Calculated properties

Within r2SCAN+U, rhombohedral Ba4Mn3ScO12 in #166 is found to have a vib. free energy (50 K) of 58 meV atom⁻¹, a vib. free energy (100 K) of 56 meV atom⁻¹, a vib. free energy (200 K) of 45 meV atom⁻¹, a vib. free energy (298 K) of 26 meV atom⁻¹, a vib. free energy (600 K) of -70 meV atom⁻¹ and a vib. free energy (1000 K) of -253 meV atom⁻¹.

tetragonal Zn3Mn9O16 in #115 (at 600 kelvin) was studied in r2SCAN+U, where its phononic part of the thermal conductivity for heat flow along the crystallographic a axis equals 8.8 W m-1 K-1, its LTC along the b-axis equals 8.8 W m-1 K-1 and its lattice thermal conductivity along the c axis equals 4.7 W m-1 K-1.

Within HSE06 + SOC, electron carriers in tetragonal Ca4ZnO5 in #79 is found to have a thermoelectric power at 900 K and a carrier density of 1e+18 cm⁻³ of -526 uV/K, a thermoelectric power at 900 K and a carrier density of 1e+19 cm⁻³ of -330 uV/K and a thermoelectric power at 900 K and a carrier density of 1e+20 cm⁻³ of -150 uV/K.

Within r2SCAN+rVV10, h-BN (at 600 kelvin) is found to have a frequency below which phonons contribute 50% of κL of 583 cm⁻¹ and a frequency below which phonons contribute 90% of κL of 835 cm⁻¹.

Within r2SCAN + SOC, holes in RuBi4I2 in I4/m (remark: The undoped crystal's own electrons and holes change the coefficient by 10 μV/K or more up to 10¹⁹ per cm³ at 600 K and up to 10²⁰ at 900 K, and the second set's often at heavier doping and lower temperature too. Those values, of which some even have their sign reversed, hang on the gap, and on giving electrons and holes the same relaxation time. r2SCAN usually makes a gap too narrow. HSE06 gives these bands a gap of 0.83 eV) is found to have a thermoelectric power at 900 K and a carrier density of 1e+18 cm⁻³ of -298 uV/K, a thermoelectric power at 900 K and a carrier density of 1e+19 cm⁻³ of -202 uV/K, a thermoelectric power at 900 K and a carrier density of 1e+20 cm⁻³ of 302 uV/K and a thermoelectric power at 900 K and a carrier density of 1e+21 cm⁻³ of 178 uV/K.

Within r2SCAN+U and HSE06, orthorhombic Al2VO5 in #63 is found to have a static relative permittivity of 17.2.

γ-TiCu in P4/nmm was studied in r2SCAN meta-GGA, where its ΔEf equals -0.14 eV atom⁻¹. As measured, it has a formation enthalpy of -22.2 kJ/mol (powder, calorimetry).

Within r2SCAN meta-GGA, cubic Cu3WO6 in #205 (at 300 kelvin) is found to have a median phonon mean free path for heat conduction of 48 nm, a median speed of heat-carrying phonons of 2.8 km s⁻¹ and a median lifetime of the phonons responsible for heat conduction of 17 ps.